Computed values

We ran PBEsol on AlTiSiN (No. 186) and found that its mean atomic volume is 11.9 Å3/atom.
When the (0001) surface of La2Pd6Zn (P-3m1) (11.7 Å film) is calculated with r2SCAN, the average nearest-neighbour interatomic distance is 2.617 angstrom, the height difference between the highest and lowest nuclei in the film is 9.544 angstrom and the shortest interatomic contact is 2.500 angstrom.
We ran HSE06 on Ga substituting for Co in L12 TaCo3 (Pm-3m) (1 in 24) and found that its electronic DOS in a window of about ±0.4 eV centered on the Fermi energy is 0.348 states/eV per atom.
When the (110) surface plane of Mg₃VRh₄ (No. 123) (6.5 Å thick layer) is calculated with LDA, the electronic DOS in a window of about ±0.2 eV centered on the Fermi energy is 0.876 states/eV per atom and the highest spin moment of any atom is 0.003 Bohr magnetons.
We ran HSE06 on Mn₂NiPtS₄O₁₆ (No. 12) (remark: doubtful) and found that its harmonic mean of the directional hole effective masses is 7.843 m_0.
We ran r2SCAN on Hf₆PdRhCo₂Cu₂Al₆ (No. 174) and found that its mass density is 9.714 g cm⁻³, its average nearest-neighbour interatomic distance is 2.556 angstrom, its lattice parameter along the a axis is 7.058 angstrom, its unit cell dimension c is 6.685 angstrom, its mean bond length at the Rh site for 9-fold coordination is 2.741 angstrom and its mean bond length at the Pd site for 9-fold coordination is 2.765 angstrom.
We ran r2SCAN on a (100) film of Fe10Si (about 10 Å thick, with Ni for the outermost Fe) and found that its total magnetic moment per atom is 2.20 μB per atom.
We ran rev-vdW-DF2 on CsHgTlCl₆ (No. 149) (remark: doubtful) and found that its harmonic mean of the directional hole effective masses is 4.462 m_0.
We ran r2SCAN on Si substituting for Al (site 1 of 6) in Al2AsSb (Pm) (1 in 12) and found that its lattice parameter along the a axis is 7.302 angstrom, its length of lattice vector b is 4.189 angstrom, its unit cell dimension c is 10.21 angstrom, its average nearest-neighbor distance at the 4-coordinate dopant site is 2.530 angstrom and its atomic volume change ΔΩ/Ω0 is -0.311 %.
We ran r2SCAN on Na incorporated on the Ca sublattice in Ca₂Zn₃InGa₄ (No. 21) (1 in every 6 substituted) and found that its lattice parameter along the a axis is 5.941 angstrom, its length of lattice vector b is 5.960 angstrom, its unit cell dimension c is 11.20 angstrom, its average nearest-neighbor distance at the 16-coordinate dopant site is 3.362 angstrom and its atomic volume change ΔΩ/Ω0 is 0.200 %.
We ran GW (G₀W₀@HSE06) on MgScInS₄ (No. 74) and found that its calculated maximum gap around the Fermi energy is 2.089 eV and its calculated energy gap between occupied and unoccupied states is 2.089 eV.
We ran HSE06 on a thin (001)-oriented layer of ScIrAl₂ (around 14 Å in thickness, indices relative to the ordered structure's axes, outermost Al exchanged for Si) and found that its WF is 4.62 eV.
When the (11-20) surface of BaMgAu2Al2 (P-3m1) (9.0 Å film) is calculated with r2SCAN, the electronic DOS in a window of about ±0.2 eV centered on the Fermi energy is 0.406 states/eV per atom.
We ran SCAN on Br incorporated on the Te sublattice in ordered GeSe₀.₅Te₀.₅ (No. 160) (1 in every 7 substituted) (remark: doubtful: it includes the strain energy of another functional's geometry) and found that its substitutional energy is 0.23 eV.
Measurements on BiTaO4 (Pnna) find a volume of 13.72 Å³/atom (diffraction). We ran HSE06 on bismuth tantalate (BiTaO₄) (No. 8) and found that its mean atomic volume is 15.3 Å3/atom.
When the (001) surface of GdVO3 (Pnma) (5.3 Å film) is calculated with PBEsol (remark: not the ground state), the average nearest-neighbour interatomic distance is 1.979 angstrom, the height difference between the highest and lowest nuclei in the film is 4.360 angstrom and the shortest interatomic contact is 1.880 angstrom.
When Cu incorporated on the Ti sublattice in cubic Laves phase TiCo₂ (1 in every 8 substituted) is calculated with WC, the electronic DOS in a window of about ±0.4 eV centered on the Fermi energy is 1.398 states/eV per atom.
When the (110) surface plane of MoPt₈ (No. 139) (11.8 Å thick layer) is calculated with PET-OMat-S (machine-learned potential), the surface energy γ is 1.71 J m⁻².
We ran PBEsol on Co substituting for Rh (5-fold site) in La2Rh3ZnSi4 (P-4m2) (1 in 12) and found that its electronic DOS in a window of about ±0.4 eV centered on the Fermi energy is 0.619 states/eV per atom.
When Au incorporated on the Pd sublattice (site 3 of 5) in cabriite (Pd₂CuSn) (6.25% Au doping) is calculated with HSE06, the electronic DOS in a window of about ±0.4 eV centered on the Fermi energy is 0.380 states/eV per atom.
When the (100) surface of MnAu2Ag (I-4m2) (4.0 Å film) is calculated with HSEsol (remark: doubtful: it includes the strain energy of another functional's geometry), the surface energy γ is 1.28 J m⁻².
We ran r2SCAN on Re substituting for Ga in zinc-blende GaAs (F-43m) (1 in 16) and found that its substitutional energy is 3.10 eV.
When a neutral Te vacancy (next to 3 Ta) in ZrTaS2Te2 (P3m1) (24-atom cell) is calculated with HSE06+D3(BJ), the electronic DOS in a window of about ±0.4 eV centered on the Fermi energy is 0.238 states/eV per atom.
We ran PBEsol+DMFT on In substituting for Sn in Ta2Fe3Sn (P63/mmc) (1 in 6) and found that its largest paramagnetic-state d-shell local moment at long times is 1.283 Bohr magnetons and its largest instantaneous d-shell magnetic moment is 2.116 Bohr magnetons.
When Zn₂₅Fe₂Se₂₇ (No. 160) (far configuration) is calculated with PBEsol, the net μ_spin per cell is 8 Bohr magnetons and the highest spin moment of any atom is 3.204 Bohr magnetons.
When the (010) surface plane of Cd₂Hg₂STe₃ (No. 8) (4.5 Å thick layer) is calculated with r2SCAN, the electron affinity χ is 3.65 eV.
We ran r2SCAN on the neutral S vacancy in hafnium disulfide (HfS₂) (No. 227) (24-atom supercell) and found that its average displacement of first-nearest-neighbor atoms away from the defect site is 0.309 angstrom and its maximum displacement of a host atom from its unrelaxed position is 0.356 angstrom.
When NbW (No. 65) is calculated with PBEsol, the mean atomic volume is 16.4 Å3/atom.
When the (100) surface plane of CdHgOSe (No. 29) (13.4 Å thick layer) is calculated with PBEsol, the E_vac − E_VBM is 5.44 eV.
When the (001) surface plane of ordered CaSe₀.₈Te₀.₂ (No. 87) (9.0 Å thick layer) is calculated with PBEsol+D3 (remark: doubtful: it includes the strain energy of another functional's geometry), the surface energy γ is 0.62 J m⁻².
When a neutral Al vacancy in La2AlSi (Pmc21) (32-atom cell) is calculated with LDA, the electronic DOS in a window of about ±0.4 eV centered on the Fermi energy is 0.950 states/eV per atom.
When a neutral interstitial Li atom in RbAg₃CdC₆N₆ (No. 149) (34-atom supercell) is calculated with PBEsol, the maximum displacement of a host atom from its unrelaxed position is 0.774 angstrom.